Calculations on a sheet of BiSb3Te6 (Cm) (1 layer) with PBEsol+D3 yield an ionization potential of 5.0 eV. Calculations on Ru substituting for Cr (site 2 of 4) in trigonal HfTaCr4N6 (No. 156) (25% Ru) with r2SCAN (remark: not the ground state) yield an average DOS within approximately ±0.4 eV of the Fermi level of 0.336 states/eV per atom, a spin polarisation of the electronic states near the Fermi level of 30.80 %, a net μ_spin per cell of 7.541 Bohr magnetons and a largest local magnetic moment (spin contribution) of 2.720 Bohr magnetons. With SevenNet-l3i5 (machine-learned potential), we obtain for rhombohedral ordered In0.4Ga0.6As0.6Sb0.4 (No. 160) an E_f of -0.2 eV per atom. Calculations on the (100) facet of monoclinic Mo4Re (No. 12) (6.4 Å film) with MACE-MPA-0 (machine-learned potential) yield a surface energy of 3.0 J/m^2. Calculations on the (10-10) surface of Ga3AlIn2N6 (P31m) (14.8 Å film) with PBEsol yield an ionization potential of 5.5 eV. Calculations on neutral interstitial Ar in monoclinic ordered In0.75Al0.25N (No. 6) (32-atom cell, from the pure elements) with PBEsol yield a formation enthalpy of 5.6 eV. With HSE06@PBE, we obtain for a neutral Se vacancy defect (site 2 of 2) in ε-indium monoselenide (No. 187) (32-atom cell) a calculated largest eigenvalue gap in the neighborhood of the Fermi level of 0.719 eV and a calculated occupied-unoccupied gap of 0.719 eV. Experimentally, undoped InSe (P-6m2) has a band gap of 1.31 eV (4 K, near-band-edge photoluminescence peak). Calculations on As substituting for Si (4-fold site) in tetragonal ZrCuSi2 (No. 129) (under -1% of biaxial strain in the (001) plane (on the ordered crystal's own axes), 1 in 16) with PBE yield an average DOS within approximately ±0.4 eV of the Fermi level of 0.302 states/eV per atom.